LiBO2 (space group Aem2) by HSE -> theoretical band gap 7.4 eV; vs observed: LiBO2 (P21/c): optical gap 7.56 eV (vacuum-UV transmission cutoff)